Computed values

Crystal & Symmetry & Case & Theory & Remark & Result & experiment \\
\hline
NiPdSi$_4$ & R$\bar{3}$m, rhombohedral & (11$\bar{2}$0) facet, film thickness 3.9 Å & rev-vdW-DF2 & - & DOS within ~0.2 eV of E$_F$ 0.376 states/eV per atom & - \\
awaruite (FeNi$_3$) & - & (111) facet, film thickness 8.1 Å & DFT (PBEsol) & - & DOS within ~0.2 eV of E$_F$ 0.818 states/eV per atom; degree of spin polarisation around E$_F$ -67.70 %; max. atomic spin moment m$_s$ 2.912 Bohr magnetons & - \\
TaMo2S5Se & Cm & sheet, 1 layer & r²SCAN+rVV10 & - & DOS within ~0.2 eV of E$_F$ 0.327 states/eV per atom & - \\
hcp cobalt & P6$_3$/mmc, hexagonal & - & PBE+D2 & - & DOS within ~0.2 eV of E$_F$ 0.823 states/eV per atom; degree of spin polarisation around E$_F$ -63.60 %; max. atomic spin moment m$_s$ 1.656 Bohr magnetons & ordered moment 1.71 μB (powder, for Co) \\
hafnium disilicide & - & film, in (001) orientation,, with a thickness of about 9 Å & PBE+SOC & - & DOS within ~0.2 eV of E$_F$ 0.344 states/eV per atom & - \\
RhZr$_2$ & I4/mcm, tetragonal & (101) facet, film thickness 10.5 Å & r2SCAN meta-GGA & - & DOS within ~0.2 eV of E$_F$ 1.207 states/eV per atom & - \\
β-MnNi & - & - & rev-vdW-DF2 & - & DOS within ~0.2 eV of E$_F$ 0.781 states/eV per atom; average v$_F$ 3.520 10⁵ m/s; degree of spin polarisation around E$_F$ -62.31 %; max. atomic spin moment m$_s$ 3.468 Bohr magnetons & - \\
TiGeSi & C2/c & (001) surface, 10.8 Å film & DFT (PBEsol) & - & DOS within ~0.2 eV of E$_F$ 0.636 states/eV per atom & - \\
CSi$_3$ & Imm2, orthorhombic & - & DFT (PBEsol) & - & DOS within ~0.2 eV of E$_F$ 0.147 states/eV per atom & - \\
rutile iridium oxide & - & (100) facet, film thickness 11.4 Å & DFT (PBE) & - & DOS within ~0.2 eV of E$_F$ 0.837 states/eV per atom & - \\
cadmium oxide & Fm$\bar{3}$m, cubic & (001) facet, film thickness 18.8 Å & optB86b-vdW & - & DOS within ~0.2 eV of E$_F$ 0.222 states/eV per atom & - \\
indium bismuthide & P4/nmm, tetragonal & (100) facet, film thickness 5.0 Å & DFT (PBE) & doubtful & DOS within ~0.2 eV of E$_F$ 0.243 states/eV per atom & - \\
Cu2As & P4/nmm & (100) surface, 5.6 Å film & DFT (PBE) & - & DOS within ~0.2 eV of E$_F$ 0.505 states/eV per atom & - \\
HfN$_2$Ti & Pmmn, orthorhombic & (010) facet, film thickness 8.8 Å & WC & - & DOS within ~0.2 eV of E$_F$ 0.432 states/eV per atom & - \\
bcc molybdenum & - & (111) facet, film thickness 4.5 Å & DFT (PBEsol) & doubtful & DOS within ~0.2 eV of E$_F$ 0.650 states/eV per atom & - \\
Heusler Co$_2$GeMn & - & (110) facet, film thickness 4.0 Å & DFT (PBEsol) & - & DOS within ~0.2 eV of E$_F$ 1.069 states/eV per atom; degree of spin polarisation around E$_F$ 6.07 %; max. atomic spin moment m$_s$ 3.309 Bohr magnetons & - \\
tetrapalladium sulfide & P$\bar{4}$2$_1$c, tetragonal & (100) facet, film thickness 10.4 Å & vdW-DF-cx & - & DOS within ~0.2 eV of E$_F$ 0.847 states/eV per atom & - \\
AuPdSn$_2$ & P$\bar{3}$m1, trigonal & (11$\bar{2}$0) facet, film thickness 8.5 Å & DFT (PBE) & - & DOS within ~0.2 eV of E$_F$ 0.540 states/eV per atom & - \\
InNbNi$_2$ & P4/mmm, tetragonal & (110) facet, film thickness 8.9 Å & DFT (PBEsol) & - & DOS within ~0.2 eV of E$_F$ 0.616 states/eV per atom & - \\
HfN$_2$W & P$\bar{6}$m2, hexagonal & (11$\bar{2}$0) facet, film thickness 8.8 Å & DFT (PBE) & - & DOS within ~0.2 eV of E$_F$ 0.471 states/eV per atom & - \\
IrPd & R$\bar{3}$m, rhombohedral & (10$\bar{1}$1) facet, film thickness 7.1 Å & r2SCAN meta-GGA & - & DOS within ~0.2 eV of E$_F$ 1.269 states/eV per atom & - \\
CuTiO2 & R-3m & - & DFT (PBE) & - & DOS within ~0.2 eV of E$_F$ 0.622 states/eV per atom; average v$_F$ 2.761 10⁵ m/s & - \\
B11 CuTi & - & (100) facet, film thickness 9.4 Å & r2SCAN meta-GGA & - & DOS within ~0.2 eV of E$_F$ 0.799 states/eV per atom & - \\
hcp Fe & P63/mmc & (0001) surface, 21.1 Å film & DFT-LDA & doubtful & DOS within ~0.2 eV of E$_F$ 1.358 states/eV per atom & - \\